Calculated properties

## VMnC (I-4m2), (100) surface, 3.9 Å film
DFT (PBEsol) results
remark: doubtful
calculated band gap: 0.00 eV

## GaTe (R3m), sheet, 4 layers
HSE06@PBE results
calculated band gap: 0.87 eV
experiment: GaTe (C2/m): band gap 1.67 eV (nanostructure, 4 layers, room-temperature photoluminescence peak)

## GeSb (Fm-3m)
DFT-LDA results
calculated band gap: 0.00 eV

## SrSi2, (001)-oriented film, with a thickness of about 8 Å
HSE06 hybrid DFT results
calculated band gap: 0.00 eV

## SnO2 (P42/nmc)
HSE06@PBE results
calculated band gap: 2.18 eV
experiment: SnO2 (P42/mnm): band gap 3.6 eV (bulk)

## Fe3Mn2 (100) (C2/m), 3.5 Å slab
revPBE results
remark: doubtful
calculated band gap: 0.00 eV

## CuAl, (001)-oriented film, approximately 13 Å thick, indexed in the unit cell of the ordered structure
r2SCAN meta-GGA results
calculated band gap: 0.00 eV

## SnPbSi3Ge5 (Cm)
WC results
calculated band gap: 0.00 eV

## BiSbTe3 (P2/m)
r2SCAN0 results
calculated band gap: 1.27 eV

## Ni (311), 8.3 Å slab
DFT (PBE) results
calculated band gap: 0.00 eV
experiment: bulk Ni (Fm-3m): band gap 0 eV (a metal, no gap)

## ordered InSe0.5S0.5 (R3m)
HSE06@PBE results
calculated band gap: 0.97 eV

## SnSi5 (11-20) (P3m1), film thickness: 4.0 Å, termination: H
DFT (PBEsol) results
calculated band gap: 1.99 eV

## GeSb2Se4 (R3m), 2D form, thickness 1 layer
HSE06 hybrid DFT results
calculated band gap: 0.44 eV

## ordered Hg0.5Mg0.5Se0.5Te0.5 (11-20) (R3m), 13.5 Å slab
DFT (PBE) results
calculated band gap: 1.00 eV

## Pt5La (P6/mmm)
optB88-vdW results
calculated band gap: 0.00 eV
experiment: band gap 0 eV (CaCu5 type, a metal, no gap)

## TaHfB2 (110) (P4/mmm), 7.0 Å slab
r2SCAN meta-GGA results
calculated band gap: 0.00 eV

## ordered PdTe1.25S0.75 (R3)
HSEsol results
calculated band gap: 0.00 eV

## W2HfTiO8 (Cmm2)
AM05 results
calculated band gap: 0.00 eV

## ordered In0.75Ga0.25P0.75As0.25 (Cm)
HSE06+D3(BJ) results
calculated band gap: 0.93 eV

## HgCdMgTe3 (Imm2)
HSE06@PBE results
calculated band gap: 1.32 eV

## LaSbTe (100) (P4/nmm), 6.5 Å slab
DFT-LDA results
calculated band gap: 0.00 eV

## dreyerite (VBiO4), (110) facet, 5.2 Å slab
vdW-DF results
calculated band gap: 3.16 eV

## RhPt (R-3m), (11-20) surface, 5.5 Å film
DFT (PBEsol) results
calculated band gap: 0.00 eV

## MoSeTe (P-3m1), 2D form, thickness 1 layer
GLLB-SC results
calculated band gap: 1.95 eV